Comparing methods with experiment: volume

Mn2As (P4/nmm)
- calculated, DFT-PBEsol: 13.09 Å³/atom
- calculated, AM05: 13 Å³/atom
- calculated, PET-OMat-S (machine-learned potential): 13.86 Å³/atom
- calculated, DFT-HSE06: 17.77 Å³/atom
- calculated, DFT-r2SCAN: 15.69 Å³/atom
- calculated, r2SCAN+rVV10: 15.09 Å³/atom
- calculated, SevenNet-l3i5 (machine-learned potential): 13.79 Å³/atom
- calculated, MACE-MPA-0 (machine-learned potential): 13.94 Å³/atom
- experiment: 14.86 Å³/atom (diffraction)

orthorhombic Eu2TiO5
- calculated, DFT-r2SCAN: 14.08 Å³/atom
- experiment: 14.05 Å³/atom (diffraction)

CsMnZr6I14 (Cmce)
- calculated, r2SCAN+rVV10: 34.84 Å³/atom
- experiment: 34.61 Å³/atom (diffraction)

α-TiO (C2/m)
- calculated, CHGNet 0.3.0 (machine-learned potential): 11.01 Å³/atom
- calculated, SevenNet-l3i5 (machine-learned potential): 10.87 Å³/atom
- calculated, DFT-PBE: 10.9 Å³/atom
- calculated, DFT-PBEsol: 10.44 Å³/atom
- calculated, r2SCAN+rVV10: 10.62 Å³/atom
- calculated, DFT (LDA): 10.19 Å³/atom
- calculated, DFT-r2SCAN: 10.7 Å³/atom
- calculated, WC: 10.54 Å³/atom
- experiment: 10.80 Å³/atom (diffraction)

C6H8Cl2N2Pd (P2/c)
- calculated, r2SCAN+rVV10: 11.16 Å³/atom
- calculated, rVV10: 11.28 Å³/atom
- experiment: 11.60 Å³/atom (296 K, diffraction)

AlSiP3 (Pnma)
- calculated, SOGGA: 17.25 Å³/atom
- calculated, DFT-r2SCAN: 17.79 Å³/atom
- calculated, DFT-HSE06: 17.63 Å³/atom
- calculated, PET-OMAD-S (machine-learned potential): 17.48 Å³/atom
- calculated, DFT-PBEsol: 17.48 Å³/atom
- calculated, r2SCAN+rVV10: 17.66 Å³/atom
- calculated, DFT-PBE: 17.97 Å³/atom
- calculated, MACE-MPA-0 (machine-learned potential): 18.17 Å³/atom
- experiment: 17.61 Å³/atom (diffraction)

NdMn2Si2 (I4/mmm)
- calculated, MACE-MPA-0 (machine-learned potential): 16.77 Å³/atom
- calculated, DFT-PBEsol: 15.68 Å³/atom
- calculated, PET-OMat-S (machine-learned potential): 16.46 Å³/atom
- calculated, DFT-PBE: 16.53 Å³/atom
- calculated, DFT-r2SCAN: 17.78 Å³/atom
- experiment: 16.99 Å³/atom (diffraction)
- experiment: 16.80 Å³/atom (diffraction)

NdTeO3Br (P4/nmm)
- calculated, r2SCAN+rVV10: 16.62 Å³/atom
- experiment: 18.55 Å³/atom (293 K, diffraction)

C9H12O3 (P-1)
- calculated, r2SCAN+rVV10: 8.27 Å³/atom
- experiment: 8.92 Å³/atom (173 K, diffraction)

C3H3Cu3I3N3 (Pnma)
- calculated, r2SCAN+rVV10: 17.25 Å³/atom
- experiment: 17.74 Å³/atom (150 K, diffraction)

4Hc-TaSe2
- calculated, r2SCAN+D3(BJ): 22.06 Å³/atom
- calculated, PBE+D3(BJ): 21.04 Å³/atom
- calculated, r2SCAN+rVV10: 22.3 Å³/atom
- calculated, optB86b-vdW: 21.9 Å³/atom
- calculated, vdW-DF3-opt2: 21.69 Å³/atom
- calculated, vdW-DF-cx: 21.34 Å³/atom
- calculated, BEEF-vdW: 24.04 Å³/atom
- calculated, rev-vdW-DF2: 21.91 Å³/atom
- experiment: 21.75 Å³/atom (diffraction)

C4H10ClNO2 (P21/c)
- calculated, r2SCAN+rVV10: 8.74 Å³/atom
- experiment: 9.54 Å³/atom (150 K, diffraction)
- experiment: 9.06 Å³/atom (123 K, diffraction)